Calculated properties

| Crystal | Space group | System | Method | Volume [Å³ per atom] | measured |
|---|---|---|---|---|---|
| monoclinic Mn$_{2}$Fe$_{3}$Co$_{2}$ | No. 8 | - | PBEsol | 10.7 | - |
| tetragonal CsRbWO$_{4}$ | No. 82 | - | r2SCAN | 31.0 | - |
| tetragonal Al$_{2}$SnSe | No. 122 | P = 4 GPa | PBEsol | 24.9 | - |
| β-acetonitrile (C2H3N) | Cmc21 | - | vdW-DF3-opt1 | 9.1 | volume 10.74 Å³/atom (206 K, diffraction) |
| monoclinic gallium(III) sulfide | - | +3.6% (001) biaxial strain | HSE06 | 23.4 | unstrained Ga2S3 (Cc): volume 21.34 Å³/atom (294 K, diffraction) |
| monoclinic C$_{16}$H$_{10}$HgN$_{4}$S$_{4}$ | No. 5 | -2.4% (001) biaxial strain | rVV10 | 11.8 | unstrained C16H10HgN4S4 (C2): volume 12.51 Å³/atom (105 K, diffraction) |
| tetragonal AgGa$_{2}$PSe$_{2}$ | No. 119 | - | r2SCAN | 23.3 | - |
| cubic BaSrHgGe | No. 216 | - | r2SCAN | 32.1 | - |
| monoclinic MgIn$_{2}$SnAs$_{4}$ | No. 5 | - | r2SCAN | 28.0 | - |
| monoclinic C$_{6}$H$_{6}$N$_{2}$O$_{4}$S | No. 9 | P = 3 GPa | HSE06+D3 | 8.9 | C6H6N2O4S (Cc) at ambient pressure: volume 10.65 Å³/atom (291 K, diffraction) |
| TiNiGe | P-62m | +1.6% biaxial strain in the (10-10) plane | r2SCAN | 14.0 | - |
| tetragonal Y$_{2}$CoPt$_{3}$Si$_{4}$ | No. 115 | - | r²SCAN+rVV10 | 16.5 | - |
| triclinic SnSiGeO$_{6}$ | No. 1 | +0.8% (010) biaxial strain | rigid-ion Morse (force field) | 16.4 | - |
| monoclinic MgZnMo$_{2}$O$_{8}$ | No. 3 | - | PET-OMat-S (machine-learned potential) | 11.3 | - |
| tetragonal FeNi$_{5}$As | No. 123 | P = 2.5 GPa | PBEsol | 11.5 | - |
| SnPtO4 | Cmmm | - | mBEEF | 11.5 | - |